CaF2-type PtGa₂ was studied in MACE-MPA-0 (machine-learned potential), where its volume equals 18 Å³/atom. Experimentally, PtGa2 (Fm-3m) has a volume of 17.21 Å³/atom (diffraction). Within PET-OMat-S (machine-learned potential), MnFe₂Pd₃Ni₆ (space group Pm) is found to have a volume of 12 Å³/atom. PbSnSTe (space group R3m) was studied in DFT (PBE), where its volume equals 30 Å³/atom. InGa₅N₆ (space group P31m) was studied in DFT (PBEsol), where its volume equals 12 Å³/atom. Within PET-OMAD-S (machine-learned potential), Al₇InP₄As₂Sb₂ (space group Cm) is found to have a volume of 24 Å³/atom. Within PET-OMat-S (machine-learned potential), HfZrGe₂Si₂ (space group F222) is found to have a volume of 17 Å³/atom. Al₈AsP₃Sb₄ (space group R3m) was studied in DFT (PBEsol), where its volume equals 25 Å³/atom. Within DFT (PBE), Hf3P2Se2S (space group Amm2) is found to have a volume of 20 Å³/atom. scandium tantalate (space group P1̄) was studied in DFT (PBEsol), where its volume equals 11 Å³/atom. Y₃LuO₆ (space group Cm) was studied in DFT (PBEsol), where its volume equals 13 Å³/atom. Within DFT (PBEsol), ScHfCu₂ (space group P4/mmm) is found to have a volume of 16 Å³/atom. Within DFT (PBEsol), ordered Sc₀.₇₅In₀.₂₅N (space group P2/c) is found to have a volume of 12 Å³/atom. Within DFT (PBE), BeZnO₂ (space group I4̄2d) is found to have a volume of 9 Å³/atom. Ca₄SiBr₄ (space group P4̄3m) was studied in PET-OMAD-S (machine-learned potential), where its volume equals 34 Å³/atom. Pd₆SiGe₂ (space group P3) was studied in MACE-MPA-0 (machine-learned potential), where its volume equals 15 Å³/atom. PbGeSi10 (space group P1) was studied in GFN1-xTB (tight binding), where its volume equals 24 Å³/atom. Within PET-OMAD-S (machine-learned potential), TiPd₂PtSi₃Ge (space group Pm) is found to have a volume of 15 Å³/atom. Within PBE+D3(BJ), Mo₂ReS₃Se₃ (space group Cm) is found to have a volume of 18 Å³/atom. HfZrS₂Se₂ (space group P2/m) was studied in PET-MAD-S 1.6+D3(BJ) (machine-learned potential), where its volume equals 24 Å³/atom. Within rVV10, ZrTiP₂Cl₂ (space group Pm) is found to have a volume of 23 Å³/atom. In2GaAlO6 (space group R3) was studied in MACE-MPA-0 (machine-learned potential), where its volume equals 11 Å³/atom. Ta₃MoWC₅ (space group Imm2) was studied in r2SCAN meta-GGA, where its volume equals 11 Å³/atom. Hf₂ZrCN₂ (space group Pm) was studied in PET-OMat-S (machine-learned potential), where its volume equals 12 Å³/atom. Within DFT (PBEsol), PaS₂ (space group Fm3̄m) is found to have a volume of 22 Å³/atom. Within PET-MAD-S 1.6 (machine-learned potential), copper indium telluride (space group P3m1) is found to have a volume of 30 Å³/atom. Experiment gives CuInTe2 (I-42d) a volume of 29.33 Å³/atom (diffraction). P-gold(I) bromide was studied in PET-OMAD-S+D3(BJ) (machine-learned potential), where its volume equals 25 Å³/atom. In the lab, it shows a volume of 28.02 Å³/atom (diffraction). Within DFT (PBE), Ga3AlO6 (space group R3) is found to have a volume of 10 Å³/atom. Within SevenNet-0 (machine-learned potential), akimotoite (magnesium metasilicate) is found to have a volume of 9 Å³/atom. Experimentally, it has a volume of 8.75 Å³/atom (diffraction). Within PET-OMAD-S+D3(BJ) (machine-learned potential), indium monoselenide (space group R3m) is found to have a volume of 27 Å³/atom. Within MACE-MPA-0 (machine-learned potential), Zr₆FeS₂ (space group P6̄2m) is found to have a volume of 18 Å³/atom. Within DFT (PBE), rock-salt ZrN (space group Fm-3m) is found to have a volume of 12 Å³/atom. In the lab, it shows a volume of 11.99 Å³/atom (diffraction). ordered Sb₂Se₀.₅Te₂.₅ (space group Cm) was studied in PET-OMat-S (machine-learned potential), where its volume equals 34 Å³/atom.